Compound	Symmetry	System	Functional	Remark	Mean atomic volume [Å^3/atom]	expt.
CuSn3	Pm-3m, #221	-	r²SCAN	-	23.3	-
Hf4AlC3	P6_3/mmc, #194	-	MACE-MPA-0 (machine-learned potential)	-	14.6	-
Ti2HfVN4	R3m, #160	(0001) in-plane biaxial strain of +1.5%	r²SCAN	-	10.0	-
Cu2CoAlO4	P-3m1, #164	-	r²SCAN	-	9.9	-
SiO2 (silicon dioxide)	P2_1/c, #14	(100) in-plane biaxial strain of -1.5%	PET-OMAD-S (machine-learned potential)	doubtful	16.0	unstrained SiO2 (P3121): volume 12.56 Å³/atom (diffraction)
C2H6I5SeTa	Cmc2_1, #36	-	r2SCAN+D3(BJ)	-	24.8	-
PtCu5Al4	P3m1, #156	(0001) in-plane biaxial strain of -2.4%	r²SCAN	-	13.1	-
SrPbH2O2ClBr	P3m1, #156	-0.8% [11-20] uniaxial strain	HSE	-	19.6	-
BiNiO3 (bismuth nickelate)	R3c, #161	+2% [0001] uniaxial strain	GAM	-	12.5	-
Y4Ag2ZnGa	R-3m, #166	-	r²SCAN	-	23.4	-
Ga2Al5P7	R3m, #160	-	GGA-PBEsol	-	20.4	-
VNi2Ge	P21/m	-	r²SCAN	-	12.0	-
ordered Ga0.625Al0.375P	Amm2, #38	-3% [001] uniaxial strain	GGA-PBEsol	-	20.0	-
Rb2PdSSe	C2/m, #12	C2/m-type order, 100% pairs of dissimilar atoms	r²SCAN	-	28.1	-
ZrSnPtS6	P3m1, #156	(0001) in-plane biaxial strain of +1%	r2SCAN+D3(BJ)	-	21.6	-
Ru2Rh4CoCu	C222, #21	-	HSE	doubtful	13.3	-